## Ba2NF (P-3m1), +4.5% biaxial strain in the (0001) plane
PW91 results
calculated minimum direct band gap: 1.545 eV

## CaCuP (P63/mmc, hexagonal), on the lattice of SrCuP
PBEsol results
calculated energy band gap: 0.00 eV
measured: CaCuP (hexagonal, planar Cu-P sheets, P63/mmc): band gap 0.9 eV (film, optical transmission and reflection)

## CdScAlTe4 (I-4)
LAK results
remark: doubtful: it includes the strain energy of another functional's geometry
formation energy from the elements: -0.72 eV/atom

## tetragonal Pt2Si, +1.6% biaxial strain in the (110) plane
PBE results
DOS near EF (about ±0.2 eV): 0.255 states/eV per atom
mean magnitude of the group velocity on the Fermi surface: 10.51 10⁵ m/s
E(ε) − E(0): 10.20 meV atom⁻¹
average in-plane normal stress (+ tensile, − compressive): 6.295 GPa

## Ga3AlP4 (R3m, rhombohedral)
PBE results
remark: doubtful
conduction-band effective mass: 0.14 m0

## Cu2InGaO4 (P-3m1, trigonal)
PBE results
formation energy from the elements: -1.19 eV/atom

## ZrSeTe (R3m, rhombohedral)
PBE+D3(BJ) results
remark: doubtful
DOS near EF (about ±0.2 eV): 0.301 states/eV per atom

## HfZrN2 (P-6m2, hexagonal), -3% biaxial strain in the (11-20) plane
PBE results
lattice constant a: 3.115 Å
cell length c: 5.305 Å
density: 10.84 g/cm^3
⟨dNN⟩: 2.209 Å
shortest bond length from Zr to its first coordination sphere: 2.228 Å
distance from Zr to its farthest first-shell neighbor: 2.281 Å

## Ru3Cu2NiAl6 (Cmmm, orthorhombic), -3.6% uniaxial strain along [010], other dimensions held
r2SCAN results
DOS near EF (about ±0.4 eV): 0.272 states/eV per atom
E(ε) − E(0): 19.82 meV atom⁻¹
applied uniaxial stress (σ > 0 for tension): -14.02 GPa

## SnSiO4 (P21/c, monoclinic), +2.4% biaxial strain in the (001) plane
GLLB-SC results
conduction-band effective mass: 0.34 m0

## RhCo3 (P21/m, monoclinic)
SevenNet-l3i5 (machine-learned potential) results
lowest zone-centre optic mode frequency (negative when imaginary): 94.12 1/cm

## cubic CsPbF3 (Pm-3m, cubic), +1% uniaxial strain along [001], other dimensions held
PBE results
calculated energy band gap: 2.72 eV

## ZrMoN2 (P-3m1, trigonal), +2% uniaxial strain along [1-100]
MACE-MPA-0 (machine-learned potential) results
E(ε) − E(0): 3.322 meV atom⁻¹
applied uniaxial stress (σ > 0 for tension): 4.561 GPa

## CdHg2Zn3Te6 (Cm)
PBEsol results
remark: doubtful: the gap is so narrow that the bands may be inverted
directionally averaged hole effective mass (harmonic mean): 0.078 m0

## BaSr2MgGe2O8 (P-3m1, trigonal), -4.5% biaxial strain in the (0001) plane
SevenNet-l3i5 (machine-learned potential) results
volume: 13.4 Å³ per atom

## body-centered cubic Ta, at 5 GPa
ADP (force field) results
volume: 17.6 Å³ per atom
measured: Ta (Im-3m) at ambient pressure: volume 18.01 Å³/atom (diffraction)